First-principles data

When LiInS2 in Pna21 is calculated with DFT-HSE06, the formation energy is -1.07 eV per atom.
We ran vdW-DF-cx on Na2MoO4 in Fd-3m and found that its volume is 13.7 Å³ per atom. Experimentally, it has a volume of 13.50 Å³/atom (298 K, diffraction).
When Ba6Ge25 in P4132 is calculated with DFT-HSE06, the volume is 25.3 Å³ per atom.
When rutile MnF2 in P42/mnm is calculated with DFT (LDA), the lattice constant a is 4.766 Å and the lattice constant c is 3.216 Å. Measurements on MnF2 (P42/mnm) find a = 4.874, c = 3.31 Å (rutile, 295 K, neutron diffraction).
When skutterudite iridium triarsenide is calculated with HSEsol, the bulk modulus is 161 GPa. Experimentally, it has a bulk modulus of 150 GPa (skutterudite).
We ran DFT-PBE on rhombohedral indium trifluoride (InF3) in R-3c and found that its lattice constant a is 5.586 Å and its lattice constant c is 14.566 Å. In the lab, it shows a = 5.41, c = 14.377 Å (diffraction).
When orthorhombic NiYC2 in Amm2 is calculated with DFT-r2SCAN, the cohesive energy is 6.44 eV per atom.
When NaVSi2O6 in C2/c is calculated with BLYP, the formation energy is -2.62 eV per atom.
When 1T-platinum disulphide in P-3m1 is calculated with LAK (remark: without LO-TO splitting), the highest zone-center phonon frequency is 330 cm⁻¹. Measurements on PtS2 (P-3m1) find a highest zone-centre phonon of 343 cm⁻¹ (film, Raman).
When marcasite-type ruthenium diphosphide in Pnnm is calculated with vdW-DF-cx, the volume is 14.4 Å³ per atom. In experiments on it, the volume is 14.42 Å³/atom (diffraction).
We ran DD-RSH-CAM with spin-orbit coupling on Ruddlesden-Popper distrontium titanate in I4/mmm (on the r2SCAN structure) and found that its calculated band gap is 4.83 eV. In the lab, it shows a band gap of 3.33 eV (Ruddlesden-Popper n=1 layered perovskite, tetragonal, powder, UV-Vis diffuse reflectance).
We ran LAK on palmierite-type tristrontium phosphate and found that its formation energy is -3.17 eV per atom. Experiment gives Sr3(PO4)2 (R-3m) a formation enthalpy of -987.3 kcal/mol (298 K).
We ran B3LYP on Na3VB6O13 in P212121 (on the r2SCAN structure) (remark: it relaxed far from the starting structure) and found that its calculated least direct gap is 5.42 eV.
When bcc Fe in Im-3m is calculated with r²SCANh, the lattice constant a is 2.889 Å. Measurements on Fe (Im-3m) find a = 2.867 Å (α (bcc), 298 K, ferromagnetic, slight tetragonality neglected).
When body-centered orthorhombic beryllium dihydride is calculated with HSEsol, the lattice constant a is 4.016 Å, the lattice constant b is 8.790 Å and the lattice constant c is 7.550 Å. In experiments on it, a = 4.16, b = 9.082, c = 7.707 Å (diffraction, on the paper's own axes).
When beryllonite (sodium beryllium phosphate) is calculated with r²SCAN+rVV10, the lattice constant a is 8.082 Å, the lattice constant b is 7.742 Å, the lattice constant c is 16.251 Å and the cell angle β is 119.78 degrees.